{"compound": "K3TaSe4", "space_group": "I-43m", "method": "r²SCAN+rVV10 with independent particles and HSE06's gap, where absorption reaches 1 per μm", "photon energy at which the absorption coefficient reaches 1 μm⁻¹ [eV]": 2.82}
{"compound": "Li2ZnGe3", "space_group": "P3m1", "method": "DFT-r2SCAN", "calculated density [g/cc]": 4.83, "E_compound − E_competing phases [meV atom⁻¹]": 38, "E_coh [eV per atom]": 2.93, "total density of states (TDOS) at E_F [per eV per atom]": 0.16}
{"compound": "TaNBr", "space_group": "Pmmn", "method": "r²SCAN+rVV10, for the best-conducting or the mean polarisation", "photon energy at which the interband ε_2 reaches 1 for the best-conducting or the mean polarization [eV]": 0.43, "lowest plasmon energy ħω_p (highest-conductivity or averaged polarization) [eV]": 2.82}
{"compound": "double perovskite MgBa2TeO6", "method": "DFT-r2SCAN", "optical dielectric constant calculated with r2SCAN": 3.75}
{"compound": "intermetallic CoPtBe2", "space_group": "No. 225", "method": "DFT-PBEsol", "room-temperature resistivity [uOhm cm]": 3.0}
{"compound": "lithium lutetium titanium oxide LiLuTi2O6", "space_group": "No. 146", "method": "DFT-HSE06", "total magnetic moment per atom [μB/atom]": 0.00}
{"compound": "Sn5SiO12P2", "space_group": "No. 4", "method": "DFT-HSE06", "computed direct gap E_g^dir [eV]": 4.02}
{"compound": "NiAs-type vanadium phosphide", "method": "DFT-r2SCAN", "volume-normalized absorption cross-section of a small spherical particle in water, averaged over λ = 700–1350 nm [μm² per μm³]": 4.4, "volume-normalized absorption cross-section of a small spherical particle in water, averaged over λ = 400–700 nm [μm² per μm³]": 14.2}
{"compound": "Cs2TiGe3O9", "space_group": "P63/m", "method": "r²SCAN+rVV10", "cell volume per atom [Å3/atom]": 15.4, "experimental value": "volume = 15.46 Å³/atom (diffraction)"}
{"compound": "lithium nickel arsenide LiNiAs", "space_group": "No. 166", "method": "DFT-r2SCAN", "flat-surface absorptance averaged over the solar spectrum [%]": 44, "plasmonic figure of merit −ε′/ε″ at 633 nm": 0.46, "power reflection coefficient at 633 nm [%]": 56, "visible light transmittance of a film 10 nm thick [%]": 42, "variation of reflectance R with polarisation at 633 nm [points]": 32, "imaginary part of the interband dielectric function averaged over 800–2500 nm": 19.6}
{"compound": "Na2SrHgSb2", "space_group": "P3m1", "method": "DFT-PBEsol", "total magnetic moment per atom [μB/atom]": 0.00}
{"compound": "rubidium rhodium indium hydride Rb2RhInH6", "space_group": "No. 225", "method": "DFT-r2SCAN", "calculated density [g/cc]": 4.49, "E_compound − E_competing phases [meV atom⁻¹]": 77, "E_coh [eV per atom]": 2.57}